Computed values

[r2SCAN+rVV10] MgAgBi (P4/nmm): atomic volume = 23 Å^3/atom
[GAM] Zn4SeTe3 (Cmmm): atomic volume = 25 Å^3/atom
[PBEsol+U] ZnCd2Se3 (P3m1), -3% strain applied along the [0001] axis: atomic volume = 26 Å^3/atom
[PET-MAD-S 1.6 (machine-learned potential)] Al3As2Sb (P3m1), at 1 GPa: atomic volume = 25 Å^3/atom
[PBE0-1/3] SnHg2Zn2Te5 (R3m): atomic volume = 34 Å^3/atom
[PET-OMat-S (machine-learned potential)] Sb3Ga2PAs4 (Imm2): atomic volume = 28 Å^3/atom
[DFT-LDA] CaF2 (Pnma): atomic volume = 11 Å^3/atom [measured: CaF2 (Fm-3m): volume = 13.59 Å³/atom (298 K, diffraction)]
[r2SCAN+rVV10] rhombohedral graphite (C) (R-3m), -0.8% biaxial strain in the (0001) plane: atomic volume = 9 Å^3/atom [measured: unstrained C (R-3m): volume = 8.74 Å³/atom (diffraction)]
[HSE03] Ti4ZnInC2 (P-6m2): atomic volume = 14 Å^3/atom
[DFT (PBEsol)] CsCl-type CoFe: atomic volume = 11 Å^3/atom [measured: volume = 11.66 Å³/atom (diffraction)]
[HSE06+D3(BJ)] Y4Se3SCl4 (Fmm2): atomic volume = 27 Å^3/atom
[SevenNet-l3i5 (machine-learned potential)] LuGeBi (Cmcm): atomic volume = 25 Å^3/atom
[N12] MgGeAs2 (I-42d): atomic volume = 24 Å^3/atom
[HISS] Pt (I4/mmm): atomic volume = 15 Å^3/atom [measured: Pt (Fm-3m): volume = 15.08 Å³/atom (diffraction)]
[HSE06 hybrid DFT] ScTi3N4 (Pm-3m): atomic volume = 10 Å^3/atom
[PET-OMat-S (machine-learned potential)] Zr3Ni2Ga (P4/mmm): atomic volume = 17 Å^3/atom